| Formula | Space group | System | Method | Remark | Highest optical phonon frequency at Γ [cm⁻¹] | lab value |
|---|---|---|---|---|---|---|
| Al3 Ru6 Ta1 Zr2 | Cmmm, #65 | lattice fixed to that of Zr2TaRu6In3 | PET-OMAD-S (machine-learned potential) | without LO-TO splitting | 310 | - |
| MgCdPb2Sb4 | I-4 | - | DFT (PBEsol) | without LO-TO splitting | 253 | - |
| ε-indium(II) selenide | - | - | r²SCAN+D3(BJ) | without LO-TO splitting | 229 | highest zone-centre phonon 226 cm⁻¹ (Raman scattering) |
| Ir3InAl2 | P4/mmm | - | PET-OMat-S (machine-learned potential) | without LO-TO splitting | 400 | - |
| Sc2AlGaN4 | C2/m | - | DFT (PBEsol) | without LO-TO splitting | 661 | - |
| tetragonal SrCuO2 | - | (001) in-plane biaxial strain of -0.8% | DFT (LDA) | without LO-TO splitting | 577 | unstrained SrCuO2 (Cmcm): highest zone-centre phonon 580 cm⁻¹ (single crystal, polarized far-infrared reflectivity fit) |
| Mn5 Pt1 | Cmmm, #65 | - | DFT (PBEsol) | doubtful; without LO-TO splitting | 275 | - |
| ordered Ga0.25In0.75As | P-3m1, #164 | under +1.5% shear between [1-100] and [0001] | DFT (PBEsol) | without LO-TO splitting | 148 | - |
| B1 Cl2 Cs1 O3 Zn2 | R32, #155 | ε_biax = -1.5% in the (0001) plane, all other strains zero | hybrid DFT (HSE06) | without LO-TO splitting | 1301 | - |
| R-diniobium pentoxide | C2/m, #12 | - | hybrid DFT (HSE06) | without LO-TO splitting | 843 | highest zone-centre phonon 995 cm⁻¹ (N, 298 K) |
| BeAg2TiSe4 | I-4 | - | DFT (PBEsol) | without LO-TO splitting | 458 | - |
| Cu4 Zn5 | I4/mmm, #139 | at p = 16 GPa | DFT (r2SCAN) | without LO-TO splitting | 247 | - |
| Be6 O1 S5 | P31m, #157 | ε_biax = +1.6% in the (0001) plane, all other strains zero | PBEsol+D3(BJ) | without LO-TO splitting | 678 | - |
| Cl1 Hf1 S2 Tl1 | P21/m, #11 | -1.5% [010] uniaxial strain | DFT (PBEsol) | without LO-TO splitting | 331 | - |
| Bi2 Ca2 O2 Sr3 | P-4m2, #115 | - | hybrid DFT (HSE06) | without LO-TO splitting | 406 | - |
| In2SnSTe2 | P3m1 | - | DFT (LDA) | without LO-TO splitting | 163 | - |
| Cl4 Hg1 Pb1 Tl2 | C2/m, #12 | - | DFT (PBEsol) | without LO-TO splitting | 196 | - |
| Ca2BN2Cl | R-3m | - | DFT (PBEsol) | without LO-TO splitting | 1762 | - |
| c-boron monophosphide | - | +2% [110] uniaxial strain | DFT (PBEsol) | without LO-TO splitting | 808 | unstrained BP (zinc blende, F-43m): highest zone-centre phonon 794 cm⁻¹ (300 K, Raman scattering) |
| Ta2CoRu5 | I4/mmm | at 3 GPa | hybrid DFT (HSE06) | without LO-TO splitting | 259 | - |
| B4 Ga3 Sb7 | R3m, #160 | - | DFT (PBEsol) | without LO-TO splitting | 567 | - |
| IrPt4 | I4/m | +1% uniaxial strain along [110] | hybrid DFT (HSE06) | without LO-TO splitting | 180 | - |
| Cu1 Hf1 Ni1 Rh1 | Pmmm, #47 | ε_biax = +1.6% in the (001) plane, all other strains zero | DFT (PBEsol) | without LO-TO splitting | 229 | - |
| Hf2 Si2 Ta1 Zr1 | Fmm2, #42 | - | PET-OMAD-S (machine-learned potential) | without LO-TO splitting | 361 | - |